- MgZnO2 (space group P3m1): PET-OMAD-S (machine-learned potential) volume per atom 11.9 Å³ per atom
- InAlAsSb (space group Pmm2), -3% biaxial strain in the (100) plane: PET-OMAD-S (machine-learned potential) strain energy Es 14.84 meV/atom, average in-plane stress (tensile positive) -2.791 GPa
- CoAgCu2 (space group Pmm2, No. 25), -0.8% uniaxial strain along [001]: DFT-LDA mean density of states in a window of roughly ±0.2 eV centred on EF 0.904 states/eV per atom, average vF 2.878 10⁵ m/s, spin polarization near the Fermi level -60.35 %, largest atomic spin magnetic moment 1.424 μ_B
- InGa3Al2P6 (space group P-4m2, No. 115): GFN1-xTB (tight binding) volume per atom 22.6 Å³ per atom
- TiMoCu2 (space group P4mm): SevenNet-0 (machine-learned potential) (remark: doubtful: it relaxed to a cell whose proportions differ from the given one's by over 8%) volume per atom 13.9 Å³ per atom
- SnWO5 (space group Pm, No. 6), at 10 GPa: DFT (PBE) volume change -9.133 %
- Nb5MoC3B3 (space group P3m1, No. 156), at 5 GPa: PW91 mean density of states in a window of roughly ±0.4 eV centred on EF 0.434 states/eV per atom
- hcp aluminum (space group P6_3/mmc, No. 194), +4.5% shear strain between [1-100] and [11-20]: DFT (PBEsol) shearing stress (τ) 1.826 GPa
- rocksalt silver chloride, +0.5% biaxial strain in the (001) plane: GFN1-xTB (tight binding) volume per atom 21.8 Å³ per atom; vs experiment: unstrained AgCl (Fm-3m): volume 21.33 Å³/atom (diffraction)
- gallium arsenide, -1.6% biaxial strain in the (001) plane: Tersoff (force field) (remark: without LO-TO splitting) highest optical phonon frequency at Γ 361 cm⁻¹; vs experiment: unstrained GaAs (F-43m): highest zone-centre phonon 267.5 cm⁻¹ (zone-centre TO phonon)
- TiAgAl2 (space group P4/mmm, No. 123): SevenNet-0 (machine-learned potential) (remark: without LO-TO splitting) highest optical phonon frequency at Γ 278 cm⁻¹
- SrAl2Si2 (space group P-3m1, No. 164), -3% biaxial strain in the (0001) plane: DFT (PBE) volume per atom 21.8 Å³ per atom
- TaSi3C4 (space group P3m1): DFT (PBE) elastic stiffness constant C33 476.6 GPa, elastic stiffness constant C44 70.60 GPa
- sodium iodide (space group Fm-3m, No. 225), -1.5% uniaxial strain along [111]: PBE+D3 conduction-band effective mass 0.28 m_0
- BaNi2GePb (space group I4mm): DFT (PBE) mean density of states in a window of roughly ±0.2 eV centred on EF 0.683 states/eV per atom
- La4Zr3O12 (space group R-3, No. 148), +3% shear strain between [11-20] and [0001]: DFT (PBEsol) harmonic average of the effective mass of holes over crystal directions 1.087 m_0, strain energy Es 2.950 meV/atom, shearing stress (τ) 2.336 GPa